Computed values

rock-salt PbS(110), 10.6 Å film by DFT-LDA → calculated band gap 0.00 eV [expt.: bulk PbS (Fm-3m): band gap = 0.41 eV (bulk)]
Cs₂TiPCl(112̄0) [P6̄m2], 4.3 Å film by DFT (PBEsol) → ionization potential 2.55 eV
BiSbTe₃ [R3m], 2D form, 1 layer by PBE+D3(BJ) → cleavage energy 0.47 J/m²
PtInGa [F-43m], (110) surface, 8.8 Å film by DFT (PBE) → surface energy 0.77 J/m²
marcasite FeTe₂ by SevenNet-0 (machine-learned potential) → formation energy -0.22 eV per atom [expt.: formation enthalpy = -17.2 kcal/mol (298 K)]
MgCdZn₃Se₅ (magnesium cadmium zinc selenide) [Imm2] by PET-OMat-S (machine-learned potential) → shear modulus (Hill average) 21.84 GPa, Young's modulus (Hill average) 57.28 GPa, Poisson's ratio (Hill average) 0.311, longitudinal speed of sound in a polycrystal 4.100 km/s, transverse speed of sound in a polycrystal 2.145 km/s, elastic Debye temperature 242.8 K
Hf₃C₂N [I4/mmm] by DFT (PBEsol) → lattice constant a 3.233 Å, lattice constant c 13.73 Å, density 13.27 g/cm³, mean distance to the nearest neighbour 2.277 Å, shortest distance between two atoms 2.268 Å
Cr₂S₃ (chromium sulfide) [R3̄], neutral Cr vacancy (site 3 of 3), 30-atom cell, Cr-rich by DFT (PBE) (remark: doubtful: it includes the strain energy of another functional's geometry) → formation energy 3.41 eV
GeSb₂Te₄, Pb-on-Sb substitution (site 2 of 2) in a sheet, 12.5% Pb by DFT (r2SCAN) (remark: doubtful) → work function 4.97 eV
sinoite (Si₂N₂O) by DFT (PBEsol) → volume 12.0 Å³ per atom [expt.: volume = 11.70 Å³/atom (diffraction)]
GaVC₂ (gallium vanadium carbide) [P6₃mc] by revPBE (remark: doubtful: it includes the strain energy of another functional's geometry) → formation energy 0.37 eV per atom
rock-salt NiO(001), 6.1 Å film by PBEsol+U (remark: doubtful) → density of states within about 0.2 eV of the Fermi level 0.698 states/eV per atom
HfSn₂Se₆ (hafnium tin selenide) [C2/m], 2D form, 1 layer by PBE0@PBE → calculated band gap 1.68 eV
NaAuF4 [I4/mcm], Zn substituting for Au, 1 in 4 by DFT (PBE) (remark: doubtful) → substitution energy -1.74 eV
BiPO4 [Cmcm], (001) surface, 14.4 Å film by PET-MAD-S 1.6 (machine-learned potential) → surface energy 0.41 J/m²
NiZrF₆ (nickel zirconium fluoride) [Fm3̄m] by DFT (PBE) → largest spin moment on one atom 1.696 μB